Computed values

- HfZrNb2O8 in P-4m2, +1% biaxial strain in the (001) plane: PET-MAD-S 1.6 (machine-learned potential) strain-induced change in total energy 3.850 meV/atom, ⟨σ∥⟩ (tension positive) 5.647 GPa
- orthorhombic PdSn, (100) in-plane biaxial strain of +2%, no out-of-plane cell relaxation: GGA-PBEsol density of states within about 0.2 eV of the Fermi energy 0.254 states/eV per atom, ⟨σ∥⟩ (tension positive) 4.250 GPa
- Au₄In in P-6m2: GGA-PBEsol V/N 18 Å³/atom
- BaNi₂P₂O₈ in R-3: vdW-DF-cx net magnetization 0.0 μ_B/atom
- BaB₆ in Pm-3m, +3% equibiaxial strain in (111): r2SCAN meta-GGA V/N 12 Å³/atom [experiment: unstrained BaB6 (Pm-3m): volume = 11.11 Å³/atom (diffraction)]
- Ir₂GeSi in P4/mmm: GGA-PBEsol V/N 14 Å³/atom
- Ga₅ScN₆ in Cm: PET-OMat-S (machine-learned potential) (remark: without LO-TO splitting) maximum zone-center phonon frequency (no LO-TO splitting) 679 cm⁻¹
- Sb6Al2N7P in Cm: PET-OMat-S (machine-learned potential) lowest zone-center optical phonon frequency (negative if imaginary) 25.65 cm⁻¹
- Cd₂AsBr, 2D form, uniaxially strained in-plane by +0.8%, normal to a shortest lattice vector: r2SCAN meta-GGA (remark: doubtful: the gap is so narrow that the bands may be crossed or inverted) calculated direct band gap 0.124 eV
- AuTe₂I in Pmma, -3% equibiaxial strain in (001): GGA-PBEsol strain-induced change in total energy 10.76 meV/atom, ⟨σ∥⟩ (tension positive) -1.883 GPa
- Mo₃WS₅Se₃ in P3m1, +1.6% equibiaxial strain in (0001): DFT-LDA calculated bandgap 0.5 eV
- Cd3Hg2Te5 in R3m: r2SCAN meta-GGA V/N 35 Å³/atom
- InGaZnO₄ in R3m, +0.8% equibiaxial strain in (0001): vdW-DF-cx V/N 12 Å³/atom
- HfZrO4 in Pmmn: GGA-PBEsol V/N 11 Å³/atom
- Sr₂ZrNbO₆ in P4/mmm, at a pressure of 4 GPa: LAK density of states within about 0.2 eV of the Fermi energy 0.235 states/eV per atom
- CoCuAl₂ in P4/mmm: PET-OMat-S (machine-learned potential) V/N 12 Å³/atom